Calculated properties

r²SCAN+D3 run on wurtzite ZnS (space group P63mc) finished: static relative permittivity = 8.2 [experimental value: ZnS (β, F-43m): static permittivity 8.3]
r²SCAN+rVV10, with HSE06's ε∞ run on cubic RbMnF3 finished: static relative permittivity = 7.7 [experimental value: static permittivity 7.1 (single crystal, infrared reflectivity at room temperature)]
DFT-LDA run on cubic BaSnO3 (space group Pm-3m) finished: static relative permittivity = 21.0 [experimental value: static permittivity 20 (perovskite, ceramic, 293 K, at 1 MHz)]
DFT (PBEsol) run on orthorhombic GeS (space group Pnma) finished: static relative permittivity = 31.1 [experimental value: static permittivity 25.1 (along c)]
DFT-LDA run on Ca4GdO(BO3)3 (space group Cm) finished: static relative permittivity = 10.9 [experimental value: static permittivity 14 (along b, free permittivity ε22)]
r²SCAN+D3 run on double perovskite Ba2MgWO6 finished: static relative permittivity = 19.8 [experimental value: static permittivity 19 (complex perovskite, at microwave frequency)]
revPBE run on yttrium iron oxide (Y3Fe5O12) (space group Ia-3d) finished: static relative permittivity = 29.5 [experimental value: static permittivity 16.2 (garnet, ceramic, at X-band)]
r²SCAN+D4 run on zirconium oxide (ZrO2) (space group P42/nmc) finished: static relative permittivity = 53.2 [experimental value: static permittivity 26 (tetragonal, ceramic, 298 K, at 100 kHz)]
DFT (PBEsol) run on double perovskite Ca2AlNbO6 finished: static relative permittivity = 24.2 [experimental value: static permittivity 27 (ceramic, at 7.02 GHz)]
BLYP run on strontium niobium oxide (Sr2Nb2O7) (space group Cmc21) finished: static relative permittivity = 89.0 [experimental value: static permittivity 48 (at 10 kHz)]
r²SCAN0 run on SrGeO3 (space group Pm-3m) finished: static relative permittivity = 17.9 [experimental value: static permittivity 100 (perovskite, approximate, powder compact, capacitance at 100 kHz, decompressed high-pressure phase, far-IR reflectivity and capacitance)]
HSEsol run on rock-salt EuTe finished: static relative permittivity = 12.0 [experimental value: static permittivity 6.9]